* ordered WReSe3.5Te0.5 (No. 6): optB88-vdW volume 22.0 Å³/atom
* TeSe (No. 154), +1.6% isotropic strain within the (0001) plane: PET-OMat-S+D3(BJ) (machine-learned potential) volume 28.7 Å³/atom
* GeSi2 (No. 15): GFN1-xTB (tight binding) volume 22.8 Å³/atom
* HfSi3O8 (No. 115), at 12 GPa: PBE volume 9.6 Å³/atom
* FePt (iron platinum) (No. 166): PBE volume 14.1 Å³/atom; vs observed: FePt (P4/mmm): volume = 13.80 Å³/atom (diffraction)
* 2H-gold: LAK volume 19.3 Å³/atom; vs observed: volume = 17.77 Å³/atom (diffraction)
* ordered Ga0.5Al0.5As (No. 156): GFN1-xTB (tight binding) volume 22.8 Å³/atom
* rutile tungsten(IV) oxide (No. 136), +1.2% isotropic strain within the (001) plane: LDA volume 10.9 Å³/atom; vs observed: unstrained WO2 (P21/c): volume = 11.09 Å³/atom (diffraction)
* InGaPAs (P3m1), -1.6% biaxial strain in the (0001) plane: r2SCAN volume 23.6 Å³/atom
* InSbSe3 (No. 160): LDA volume 24.9 Å³/atom
* NbTiSSe3 (No. 156), at 3 GPa: rev-vdW-DF2 volume 19.6 Å³/atom
* δ-hafnium(II) hydride: PET-OMat-S (machine-learned potential) volume 8.8 Å³/atom; vs observed: HfH2 (I4/mmm): volume = 8.77 Å³/atom (diffraction)
* Mg3ZnO4 (C2/m): PBE volume 9.7 Å³/atom
* ordered Sn0.5Ge0.5 (No. 216), at 1.5 GPa: r2SCAN volume 28.0 Å³/atom
* MgFeO2 (No. 47): MACE-MPA-0 (machine-learned potential) (remark: doubtful) volume 10.6 Å³/atom
* ZnC2Se2 (No. 7), at 2 GPa: LDA volume 14.4 Å³/atom
* ordered Sc0.5In0.5N (No. 123), under uniaxial strain of +0.75% in the [001] direction: PBEsol volume 11.9 Å³/atom
* V5Ag7O12 (No. 5): PBE+U volume 12.3 Å³/atom
* FeCoNi (P3m1), -1% uniaxial strain along [0001]: MEAM (force field) volume 11.3 Å³/atom
* Sc6InN7 (No. 166), under uniaxial strain of +1.5% in the [11-20] direction: PBE volume 11.9 Å³/atom
* PbSi5Ge6 (No. 156), under uniaxial strain of -2% in the [0001] direction: RPBE volume 24.5 Å³/atom
* cubic calcium zirconium oxide (No. 221), at 6 GPa: rigid-ion Morse (force field) volume 13.6 Å³/atom; vs observed: CaZrO3 (Pm-3m) at ambient pressure: volume = 12.99 Å³/atom (diffraction)
* CsVI3 (No. 194), spin polarization neglected: r2SCAN volume 38.3 Å³/atom; vs observed: CsVI3 (P63/mmc): volume = 38.72 Å³/atom (diffraction)
* ordered Ga0.5Al0.5As0.5Sb0.5 (No. 160), -0.8% isotropic strain within the (0001) plane: PBE volume 26.3 Å³/atom